orthorhombic Ga (#63), at a pressure of 6 GPa by HSE (remark: without LO-TO splitting) → highest Γ-point phonon frequency 221 cm^-1 [measured: Ga (Cmce) at ambient pressure: highest zone-centre phonon = 246 cm⁻¹ (Raman scattering)]
orthorhombic AsCdPSi (#24) by r²SCAN (remark: without LO-TO splitting) → highest Γ-point phonon frequency 461 cm^-1
tetragonal SnVZr (#139) by HSE (remark: without LO-TO splitting) → highest Γ-point phonon frequency 284 cm^-1
orthorhombic CaCdS4Zn2 (#38), uniaxial strain ε = -1.5% along [100] by r²SCAN (remark: without LO-TO splitting) → highest Γ-point phonon frequency 327 cm^-1
trigonal Bi2In2Se5 (#164), under biaxial strain of -4.5% in the (0001) plane, other dimensions fixed by BEEF-vdW (remark: without LO-TO splitting) → highest Γ-point phonon frequency 179 cm^-1
rhombohedral AsGa4NP2 (#160), at a pressure of 6 GPa by GGA-PBEsol (remark: without LO-TO splitting) → highest Γ-point phonon frequency 597 cm^-1
rhombohedral Lu2N (#166), keeping the Sc2N lattice by GGA-PBEsol (remark: without LO-TO splitting) → highest Γ-point phonon frequency 498 cm^-1
Sc2AlGa (Fm-3m) by GGA-PBEsol (remark: without LO-TO splitting) → highest Γ-point phonon frequency 286 cm^-1
CdGaBiSe (R3m) by r²SCAN (remark: without LO-TO splitting) → highest Γ-point phonon frequency 216 cm^-1
orthorhombic MgO3Ti (#63) by rigid-ion Morse (force field) (remark: without LO-TO splitting) → highest Γ-point phonon frequency 789 cm^-1 [measured: MgO3Ti (R-3): highest zone-centre phonon = 714 cm⁻¹ (powder, 293 K, Raman spectroscopy)]
TaGe2 (Fddd) by r²SCAN (remark: without LO-TO splitting) → highest Γ-point phonon frequency 274 cm^-1
Cu3Au-type Mn3Pt, uniaxial strain ε = -1.2% along [110] by GGA-PBEsol (remark: doubtful: the cells may differ in a second way, such as a distortion that only some of them made, so their differences needn't come from the stated change; without LO-TO splitting) → highest Γ-point phonon frequency 289 cm^-1